Simulation summary

Rh3CuZn2, (010) film, about 13 Å thick ({110} on the underlying cubic axes) / GGA-PBEsol / N(E) within ~0.2 eV of E$_F$ 1.332 states/eV per atom
strontium telluride (#194), (10$\bar{1}$0) slab, film 8.0 angstroms in thickness / HISS+SOC / calculated bandgap 2.96 eV [experiment: bulk SrTe (Fm-3m): smallest direct gap 3.6 eV (optical spectroscopy)]
CsCl-type PdIn, Y at the Pd position, 1 of 16 replaced / TM / N(E) within ~0.4 eV of E$_F$ 0.420 states/eV per atom
barium manganese fluoride (#36) / GGA-PBEsol (remark: not the ground state) / E$_{form}$ -3.07 eV/atom
YIn$_2$SnSe$_4$ (yttrium indium tin selenide) (#10), Bi at the Sn position, 1 of 4 replaced / r²SCAN / lattice constant a 7.435 angstrom / b lattice parameter 4.165 angstrom / cell parameter along the c axis 7.601 angstrom / average nearest-neighbor distance at the 6-coordinate dopant site 3.004 angstrom / atomic volume change ΔΩ/Ω$_0$ 1.846 %
Hg$_3$Se$_2$Te (#25) / HSE06 / calculated energy of the lowest unoccupied state relative to the highest occupied state 0.000 eV
Ba2MgB2S6 (C2/m), (100) surface, 5.0 Å film / HISS+SOC / calculated E$_g$^dir 3.642 eV
copper aluminate (#141), Au at the Cu position, 1 of 4 replaced / HSEsol / total spin moment m$_s$ of the cell 4 μB / highest spin magnetic moment among all atomic sites 0.829 μB